Calculated properties

## trigonal WMo₃Se₆Te₂ [P3m1, No. 156]
rev-vdW-DF2 results
cell volume per atom: 21.7 Å^3/atom

## BePS₃, freestanding sheet
r²SCAN+D4 results
E_vac − E_VBM: 6.27 eV

## niccolite (NiAs), -3% isotropic strain within the (0001) plane
PBEsol results
a-axis length: 3.493 Å
unit-cell parameter c: 5.112 Å
ρ: 8.217 g/cm³
mean distance to the closest neighbouring atom: 2.387 Å
shortest bond length from As to its first coordination sphere: 2.387 Å
longest As bond length in the first coordination shell: 2.387 Å
measured: unstrained NiAs (niccolite, P63/mmc): a = 3.618, c = 5.034 Å (298 K, X-ray diffraction); unstrained NiAs (nickeline, P63/mmc): density 7.78 g/cm³ (specific gravity)

## HfVO4 [I-4m2], started as I-4m2
PBEsol results
a-axis length: 3.840 Å
unit-cell parameter c: 9.923 Å
ρ: 6.658 g/cm³
mean distance to the closest neighbouring atom: 1.947 Å
shortest V–X distance (X any atom): 1.930 Å

## rutile SnO₂
vdW-DF results
cell volume per atom: 13.4 Å^3/atom
measured: volume 11.92 Å³/atom (diffraction)

## monoclinic Sc₂GeTiO₇ [Cm, No. 8], same cell size and shape as Sc₂GeSiO₇
HSEsol results
calculated bandgap: 6.04 eV

## trigonal ordered HgS₀.₅Se₀.₅ [P3m1, No. 156]
PBE results
remark: doubtful
single-crystal elastic constant C44: 11.96 GPa
isotropic Poisson ratio (VRH): 0.362
longitudinal sound velocity vl (polycrystalline): 2.947 km s⁻¹
polycrystalline shear wave velocity: 1.368 km s⁻¹
θD from elastic constants: 149.5 K

## ZnO [F-43m], -1.5% biaxial strain in the (111) plane
GW (G0W0@PBE) results
calculated bandgap: 1.70 eV
measured: unstrained ZnO (zinc blende, F-43m): band gap 3.27 eV